## α-Bi
rev-vdW-DF2 results
unit-cell edge length a: 4.571 angstrom
cell parameter along the c axis: 11.877 angstrom
experiment: a = 4.546, c = 11.862 Å (rhombohedral, 298 K, hexagonal axes)

## weissbergite (TlSbS2) [P-1]
PBE0 results
unit-cell edge length a: 6.296 angstrom
lattice parameter b: 6.608 angstrom
cell parameter along the c axis: 11.883 angstrom
α: 101.38 degrees
β angle: 97.47 degrees
γ: 105.10 degrees
experiment: a = 6.123, b = 6.293, c = 11.838 Å (on the paper's own axes)

## CdCl2-type CoCl2 [R-3m]
r2SCAN+rVV10, with HSE06's ε∞ results
static dielectric constant ε0: 5.4

## Heusler Pd2TiSn [Fm-3m]
optB88-vdW results
net magnetization: 0.00 μ_B/atom

## B2 GaRu
OFR2 results
unit-cell edge length a: 2.992 angstrom
experiment: a = 3.01 Å (CsCl type)

## CsCl-type CsBr
DFT (LDA) results
maximum Gamma-point phonon wavenumber with the LO-TO correction: 118 cm-1
longitudinal-optical (LO) phonon frequency at the Brillouin zone center: 118 cm-1
experiment: zone-centre LO phonon 113 cm⁻¹ (CsCl type)

## cubic GdB6 [Pm-3m]
B3LYP results
orientation-averaged shear modulus G: 101 GPa
Young's modulus of a randomly oriented polycrystal: 254 GPa
isotropic Poisson ratio ν: 0.259
elastic stiffness constant C11: 470 GPa
elastic stiffness constant C12: 28.8 GPa
elastic stiffness constant C13: 28.8 GPa
experiment: Young's modulus 209 GPa (polycrystal, 96.7% dense), C11 467 GPa (single crystal, 200 K, ultrasonic), C12 51 GPa (single crystal, 200 K, ultrasonic)

## chalcopyrite InAgTe2
DFT-r2SCAN results
unit-cell edge length a: 6.526 angstrom
cell parameter along the c axis: 12.842 angstrom
experiment: a = 6.42, c = 12.59 Å (chalcopyrite, 298 K)

## orthorhombic PbCsI2Br [Pnma]
RPBE results
formation energy per atom: -1.14 eV atom⁻¹

## zircon-type VHoO4
revPBE results
formation energy per atom: -2.91 eV atom⁻¹

## marcasite-type FeSe2
r2SCAN+D3 results
elastic stiffness constant C33: 255 GPa
elastic stiffness constant C44: 80.9 GPa
elastic stiffness constant C66: 123 GPa

## triclinic Rb2In2Te6O16 [P-1]
DFT-PBEsol results
formation energy per atom: -1.33 eV atom⁻¹